First-principles data

When zinc-blende ZnO (+1.5% biaxial strain parallel to (111)) is calculated with GW (G₀W₀@PBE), the calculated smallest direct gap is 1.703 eV. In the lab, unstrained ZnO (zinc blende, F-43m) shows a band gap of 3.27 eV.
We ran HSE06@PBE on antiperovskite K3BrO (keeping the K3AuO lattice) and found that its calculated smallest direct gap is 2.388 eV.
We ran r²SCANh on KLiTe [P4/nmm] (at 1 GPa) and found that its calculated smallest direct gap is 3.917 eV.
When calcium difluoride [Fm-3m] (at 4 GPa) is calculated with GW (G₀W₀@PBE), the calculated smallest direct gap is 11.19 eV. In experiments on CaF2 (Fm-3m) at ambient pressure, the smallest direct gap is 12.1 eV (far-UV reflectance).
We ran DFT (PBE) on CaCl2-type CaBr2 [Pnnm] and found that its calculated smallest direct gap is 4.569 eV.
We ran GW (G₀W₀@PBE) on MgZn2S3 [P3m1] and found that its calculated smallest direct gap is 3.639 eV.
We ran GW (G₀W₀@PBEsol) on antifluorite Na2S [Fm-3m] (+2% biaxial strain in the (001) plane) and found that its calculated smallest direct gap is 4.074 eV.
When lithium metaarsenate [R-3c] is calculated with HSE06@PBE, the calculated smallest direct gap is 4.258 eV.